Simulation summary

Calculations on 3C-SiC (space group F-43m) (-1.2% biaxial strain in the (001) plane) with GFN1-xTB (tight binding) yield a theoretical band gap of 1.86 eV. In the lab, unstrained SiC (3C, F-43m) shows a band gap of 2.39 eV (298 K).
With HSE06@PBE, we obtain for As₂K₄Zn (space group R3̄m) (external pressure of 1.5 GPa) a theoretical band gap of 1.53 eV.
With HSE06@PBE, we obtain for 1T-tin disulfide (under uniaxial strain of -1.5% in the [11̄00] direction) (remark: doubtful: the step to a band edge, which was taken from another method's bands, may not hold here) a theoretical band gap of 1.98 eV. As measured, unstrained SnS2 (hexagonal, P-3m1) has a band gap of 2.22 eV (300 K).
With WC, we obtain for CMoNNb (space group P3m1) a theoretical band gap of 0.00 eV.
Calculations on B1 strontium telluride (external pressure of 4 GPa) with GGA-PBE yield a theoretical band gap of 1.39 eV. When SrTe (Fm-3m) at ambient pressure is measured, the smallest direct gap is 3.6 eV (optical spectroscopy).
With HSE06@PBE, we obtain for GaHSnSr (space group P3m1) a theoretical band gap of 0.92 eV.
Calculations on NaCl-type zinc selenide with PBE+D3(BJ) yield a theoretical band gap of 0.00 eV. Experimentally, ZnSe (cubic, F-43m) has a band gap of 2.67 eV (300 K).
Calculations on SiTiZr (space group R3m) with GGA-PBE yield a theoretical band gap of 0.00 eV.
Calculations on Ga2InP3 (space group I-4m2) with HSE06@PBE yield a theoretical band gap of 2.01 eV.
With RPBE, we obtain for AlBN₂ (space group R3m) a theoretical band gap of 3.24 eV.
With GW (G0W0 from PBEsol), we obtain for LiF (lithium fluoride) (space group Fm3̄m) a theoretical band gap of 13.49 eV. Experimentally, it has a band gap of 14.2 eV.
With PBE0, we obtain for GeS (space group R3m) (remark: doubtful: the step to a band edge, which was taken from another method's bands, may not hold here) a theoretical band gap of 0.89 eV. As measured, GeS (Pnma) has a band gap of 1.6 eV.
With GGA-PBEsol, we obtain for galena (lead sulfide) (space group Fm3̄m) (remark: doubtful) a theoretical band gap of 0.20 eV. In experiments on it, the band gap is 0.42 eV (NaCl type, 300 K, direct).
Calculations on β-sodium azide (external pressure of 3 GPa) with HSE06@PBE yield a theoretical band gap of 5.13 eV.
Calculations on Al₃Pt₂ (space group P3̄m1) (under uniaxial strain of -0.5% in the [0001] direction) with GGA-PBE yield a theoretical band gap of 0.00 eV.
Calculations on InN₃ScY (space group P3m1) with B3LYP yield a theoretical band gap of 2.70 eV.